crystal  space group  observed  functional  bulk modulus K [GPa]
hexagonal CdSe  -  bulk modulus = 53 GPa (wurtzite)  AM05  49
InScN2  Cm  -  PET-OMAD-S (machine-learned potential)  132